Simulation summary

compound	symmetry	case	method	result	experimental value
manganese metagermanate ilmenite	-	uniaxially strained by -2% along [0001]	GGA-PBEsol	largest atomic spin magnetic moment 4.278 Bohr magnetons; strain energy per atom 2.619 meV per atom; uniaxial tensile stress (negative in compression) -3.793 GPa	unstrained MnGeO3 (R-3): ordered moment 4.6 μB (for Mn, 4.2 K, time-of-flight neutron powder diffraction)
BaFe2I2P2	Immm, No. 71	magnetic moments reversed on every other (100) plane	GGA-PBE	largest atomic spin magnetic moment 1.957 Bohr magnetons	-
NaO2SV	P4/mmm, No. 123	using the NaTaO2S cell parameters	r²SCAN	largest atomic spin magnetic moment 0.228 Bohr magnetons	-
Cs3FeK3O4	P6_3mc, No. 186	-	r²SCAN	largest atomic spin magnetic moment 3.910 Bohr magnetons	-
BaCo2O5Sc	P4/nmm, No. 129	-	r²SCAN	largest atomic spin magnetic moment 2.780 Bohr magnetons	-
FeKTe2	C2/c, No. 15	-	MS2	largest atomic spin magnetic moment 3.118 Bohr magnetons	-
gamma′-Fe3NNi	-	-	GGA-PBEsol	largest atomic spin magnetic moment 2.114 Bohr magnetons	-
Ca6Cr5O15	P1, No. 1	-	r²SCAN	largest atomic spin magnetic moment 2.690 Bohr magnetons	-